Calculated properties

r²SCAN predicts that strontium magnesium zinc fluoride (SrMgZn₂F₈) (space group Cmmm) (+2.4% isotropic strain within the (001) plane) has an atomic volume of 13.4 A^3/atom.

r²SCAN predicts that barium tin phosphide (Ba₄SnP) (space group P4/mmm) has an atomic volume of 43.2 A^3/atom.

r²SCAN gives GaGe₂P (space group I4̄2d) an atomic volume of 21.7 A^3/atom.

PBEsol gives Ga₂AlNAs₂ (space group Imm2) ([100] axis strained uniaxially by +2.25%) an atomic volume of 18.1 A^3/atom.

SevenNet-0 (machine-learned potential) predicts that Hf6N2O (space group P-31m) has an atomic volume of 15.3 A^3/atom.

HSEsol predicts that WMoPt2Al4 (space group Pmmm) has an atomic volume of 14.6 A^3/atom.

r²SCAN gives ordered PbSe₀.₈Te₀.₂ (space group R3m) an atomic volume of 39.6 A^3/atom.

PBEsol predicts that intermetallic Sr₂Pd (space group Fm3̄m) has an atomic volume of 33.2 A^3/atom.

PBEsol predicts that NbNS (space group P2₁/c) has an atomic volume of 13.6 A^3/atom.

PET-MAD-S 1.6+D3(BJ) (machine-learned potential) gives HfS2BrCl (space group P1) an atomic volume of 24.8 A^3/atom.

PBEsol predicts that lithium mercury selenide (Li₂HgSe) (space group Fm3̄m) has an atomic volume of 18.5 A^3/atom.

r²SCAN predicts that intermetallic Mo₂IrRh (space group Pmm2) has an atomic volume of 14.6 A^3/atom.

PET-OMAD-S (machine-learned potential) gives BiIn₂Pt₄Ti₄Sb (space group I4̄) an atomic volume of 19.8 A^3/atom.

r²SCAN predicts that intermetallic Au₃Zn (space group Pm3̄m) has an atomic volume of 16.7 A^3/atom. When Au3Zn (Cmce) is measured, the volume is 16.26 Å³/atom (diffraction).

r²SCAN predicts that zirconium germanide (ZrGe₂) (space group Fddd) has an atomic volume of 18.1 A^3/atom. Measurements on ZrGe2 (Cmcm) find a volume of 17.78 Å³/atom (diffraction).

MACE-MPA-0 (machine-learned potential) predicts that ordered In₁.₅Ga₀.₅S₃ (space group R3) has an atomic volume of 21.6 A^3/atom.

HSE12s predicts that intermetallic Y₃CoAl₃Sn₂ (space group P6̄2m) has an atomic volume of 21.2 A^3/atom.

r2SCANh gives potassium mercury tin selenide (K₂HgSnSe₄) (space group I4̄2m) (-1.5% isotropic strain within the (001) plane) an atomic volume of 28.2 A^3/atom. In the lab, unstrained K2HgSnSe4 (I-42m) shows a volume of 28.27 Å³/atom (diffraction).

HSE06 gives BaSiTe₃ (space group C2/m) an atomic volume of 36.5 A^3/atom.

HISS predicts that Rh₄As₄SO₃ (space group Cm) has an atomic volume of 14.2 A^3/atom.

MACE-MPA-0 (machine-learned potential) gives Mn₆SiGe₂ (space group P6̄2m) (remark: doubtful: it relaxed to a cell whose proportions differ from the given one's by over 8%) an atomic volume of 13.0 A^3/atom.

r²SCAN predicts that intermetallic Zr₂MgAl (space group Cmmm) has an atomic volume of 20.5 A^3/atom.

PBEsol predicts that intermetallic Mn₃Pt₂ (space group P4/mmm) ([100] axis strained uniaxially by +2%) (remark: not the ground state; doubtful) has an atomic volume of 13.7 A^3/atom.

optPBE-vdW predicts that ordered In₀.₅Ga₀.₅P₀.₂₅As₀.₇₅ (space group R3m) (+3% isotropic strain within the (101̄0) plane) has an atomic volume of 27.3 A^3/atom.

r2SCAN+rVV10 gives SnZr₂S₅Se (space group P3m1) (1 GPa) an atomic volume of 22.6 A^3/atom.

PET-OMat-S (machine-learned potential) predicts that barium manganese germanide (BaMnGe) (space group P4/nmm) (-1% isotropic strain within the (100) plane) has an atomic volume of 29.3 A^3/atom. Experimentally, unstrained BaMnGe (P4/nmm) has a volume of 26.93 Å³/atom (diffraction).

BEEF-vdW predicts that Ta3W5 (space group I-4m2) has an atomic volume of 16.8 A^3/atom.

PBEsol gives Nb₂TiCN₂ (space group I4/mmm) an atomic volume of 10.4 A^3/atom.

vdW-DF-cx gives intermetallic LiVCoAl (space group F4̄3m) an atomic volume of 11.7 A^3/atom.

GFN1-xTB (tight binding) predicts that 2H-WSe₂ has an atomic volume of 18.9 A^3/atom. In the lab, it shows a volume of 20.15 Å³/atom (diffraction).

MACE-MPA-0 (machine-learned potential) predicts that ZrRu2Sn (space group Fm-3m) (+0.5% biaxial strain in the (001) plane) has an atomic volume of 16.9 A^3/atom.

HSE06 predicts that GaAl₃InCuO₈ (space group R3m) (-0.5% isotropic strain within the (0001) plane) has an atomic volume of 10.1 A^3/atom.